Computed values

When CoPt (space group P4/nmm) is calculated with MS1, the density of states within about 0.2 eV of the Fermi level is 0.777 states/eV per atom, the mean Fermi velocity is 4.525 10⁵ m/s, the spin polarisation near the Fermi level is -56.13 % and the largest spin moment on one atom is 2.039 μB. Measurements on CoPt (P4/mmm) find an ordered moment of 1.7 μB (for Co, on a powder).